tetragonal Ga₅Sb₄P (I4̄) (temperature: 900, bands: hse06, carriers: holes, doping: 19) was studied in perturbation theory (r2SCAN), where its high-frequency dielectric constant ε∞ used in the AMSET calculation equals 14.2. cubic NiCu₃Ga₄Al₄ (P4̄3m) was studied in r2SCAN meta-GGA, where its calculated density equals 5.73 g/cm3, its ΔE vs. competing phases equals 21 meV atom⁻¹, its cohesive energy equals 3.74 eV per atom and its DOS at the Fermi level equals 0.28 per eV per atom. monoclinic RbCrTiV₂O₈ (Cm) was studied in r2SCAN meta-GGA, where its volume equals 11.4 Å³/atom. rhombohedral Na₄YSb₃Se₈ (R3̄m) was studied in r2SCAN meta-GGA, where its ε(0) equals 105.4. rhombohedral La₂MgGeO₆ (R3̄) was studied in HSE06 hybrid DFT, where its theoretical direct band gap equals 6.24 eV, its theoretical SOC-corrected band gap equals 6.10 eV, its calculated density equals 6.69 g/cm3 and its ΔE vs. competing phases equals 3 meV atom⁻¹. Within r2SCAN+rVV10, SrIn2AsP (Pnma) is found to have a theoretical electronic band gap of 0.43 eV. Experiment gives AgAlO2 (Pna21) a volume of 12.73 Å³/atom (diffraction). Within r2SCAN meta-GGA, β-AgAlO₂ is found to have a volume of 12.7 Å³/atom. Within r2SCAN+rVV10, hexagonal KZnAs(0001) surface (P6̄m2) is found to have a surface formation energy of 0.56 J m⁻². orthorhombic BaMgF₄ (Cmc2₁) was studied in r2SCAN meta-GGA, where its direction-averaged CLTE at 300 K (full QHA with r2SCAN) equals 18.7 ×10⁻⁶ K⁻¹, its degree of cancellation of the positive thermal expansivity contribution by negative-γ phonon modes at T = 300 K (r2SCAN meta-GGA) equals 1 % and its mean linear CTE mismatch with 17 × 10⁻⁶/K at 300 K (r2SCAN) equals 0.4 ×10⁻⁶ K⁻¹. triclinic YBi₇Ti₆O₂₄ (P1) was studied in r2SCAN meta-GGA, where its B0 equals 89 GPa. orthorhombic GeSbSe (Pnna) (temperature: 600, bands: hse06, carriers: electrons, doping: 19) was studied in strained cells' stresses (r2SCAN+rVV10), where its longitudinal elastic constant supplied to AMSET equals 40 GPa. Within r2SCAN meta-GGA, orthorhombic Ru₄Ga₂Al₂Si₃ (Pcca) is found to have a calculated density of 7.39 g/cm3, a ΔE vs. competing phases of 80 meV atom⁻¹ and a cohesive energy of 5.29 eV per atom. cubic K₂TiTeO₆ (Fm3̄m) was studied in HSE06 hybrid DFT, where its theoretical electronic band gap equals 3.00 eV. Within r2SCAN+rVV10, tetragonal InSnBi (I4₁md) is found to have a G of 19 GPa and an elastic modulus (E) of 50 GPa. Within HSE06 hybrid DFT, orthorhombic BONH₂ (Pna2₁) is found to have a theoretical electronic band gap of 7.21 eV. Within optB86b-vdW, Pd2Pt (Immm) is found to have a magnetization M of 0.00 μB per atom. W3TeO12 (P1) was studied in r2SCAN+U, where its enthalpy of formation equals -1.89 eV per atom. orthorhombic NiZn₂ (Cmcm) was studied in r2SCAN meta-GGA, where its G equals 58 GPa and its elastic modulus (E) equals 154 GPa. Within BSE on r2SCAN, triclinic SbNOF₆ (P1) is found to have an O K-edge XLD of 15.46 Mb and an energy of the first O K-edge peak below the conduction band minimum (BSE) of 7.9 eV. monoclinic Mg₂Cd₂Te₃Se (C2) was studied in phonons at Γ and the response to a field (r2SCAN+rVV10), where its low-frequency dielectric constant used as input to AMSET equals 8.6 and its ħω_po equals 25 meV. orthorhombic NiIrSi(112) surface (Pnma) (NSP calculation) was studied in r2SCAN meta-GGA, where its surface formation energy equals 2.07 J m⁻². rhombohedral Sc₂MgTiB₄N₂ (R3̄m) was studied in r2SCAN meta-GGA, where its electrical resistivity due to phonon scattering at 300 K in the direction of highest conductivity (r²SCAN plus any spin-orbit coupling correction) equals 14.10 μΩ-cm. Within r2SCAN meta-GGA, orthorhombic Bi₂NiO₆ (Pbcn) is found to have a magnetization M of 0.00 μB per atom. monoclinic Ag₃In₈Ga(221̄) surface (C2) was studied in DFT (PBEsol), where its surface formation energy equals 0.67 J m⁻².